- cubic lithium antimonide: GW (G0W0@PBE) calculated min. direct gap 3.366 eV [lab value: Li3Sb (Fm-3m): smallest direct gap 3.1 eV (film, optical)]
- ScLiS2 (R-3m): PBE0 calculated min. direct gap 4.379 eV